DFT results

NaC (110) surface (I41/acd), 7.1 Å thick film
functional: PBE0@PBE
theoretical energy band gap: 5.3 eV

β-Si3N4 (0001) surface (P63/m), 7.3 Å thick film
functional: HSE06@PBE
theoretical energy band gap: 3.3 eV
experiment: bulk Si3N4 (amorphous): band gap 5.0 eV (298 K)

Ge2N2O (Cmc21)
functional: GLLB-SC
theoretical energy band gap: 4.5 eV

ZrW2TiC4 (C2/m), (010) surface, 6.2 Å film
functional: DFT (PBE)
theoretical energy band gap: 0.0 eV

Zn4Te3Se (P-43m)
functional: DFT (PBEsol)
theoretical energy band gap: 1.0 eV

hexagonal La2O2S (P-3m1)
functional: DFT (PBEsol)
theoretical energy band gap: 3.0 eV

HfO2 (P42/nmc)
functional: HSE06 hybrid DFT
theoretical energy band gap: 6.3 eV
experiment: HfO2 (phase not stated): band gap 5.68 eV (approximate value)

Mo6IrNi (Pm-3)
functional: DFT (PBEsol)
theoretical energy band gap: 0.0 eV

ordered CdSe0.5Te0.5 (P3m1)
functional: HSE06@PBE
theoretical energy band gap: 0.9 eV

rock-salt LaAs (Fm-3m), (110) surface, 10.9 Å film
functional: DFT (PBE)
theoretical energy band gap: 0.0 eV

1T-CrTe2 (P-3m1), 2D form, 3-layer
functional: DFT (PBEsol)
theoretical energy band gap: 0.0 eV

PtSeTe (P-3m1)
functional: optB86b-vdW
theoretical energy band gap: 0.0 eV

CdSn2Cl6 (P-31m)
functional: DFT-LDA
theoretical energy band gap: 1.4 eV

ordered Hf0.5Zr0.5O2 (I41/a)
functional: HSE06@PBE
theoretical energy band gap: 6.3 eV

ordered CdS0.5Se0.5 (P3m1)
functional: PBE+D3(BJ)
theoretical energy band gap: 0.7 eV

MgO (F-43m)
functional: PBE0@PBE
theoretical energy band gap: 5.9 eV
experiment: MgO (Fm-3m): band gap 8.0 eV (probably optical gap)

LaYRu6B4 (P6/mmm)
functional: DFT (PBEsol)
theoretical energy band gap: 0.0 eV

WTiO4 (Pmn21)
functional: r2SCAN meta-GGA
theoretical energy band gap: 0.0 eV

ordered AlP0.5Sb0.5 (Cm)
functional: mBJ
theoretical energy band gap: 1.5 eV

KNaTaNbO6 (R3m)
functional: DFT (PBEsol)
theoretical energy band gap: 2.2 eV

ordered Zr0.5Ti0.5N (11-20) surface (P-6m2), 4.6 Å thick film
functional: DFT (PBE)
theoretical energy band gap: 0.0 eV

NiCu6 (100) surface (C2/m), 12.6 Å thick film
functional: DFT (PBE)
theoretical energy band gap: 0.0 eV

GaS (R-3m), 2D form, layer count 1
functional: r2SCAN+D3(BJ)
theoretical energy band gap: 3.0 eV
experiment: GaS (3-layer polytype, R-3m): band gap 2.55 eV (film, room-temperature photoluminescence)

MoSeTe (P3m1), 2D form, 2-layer
functional: rVV10
theoretical energy band gap: 0.7 eV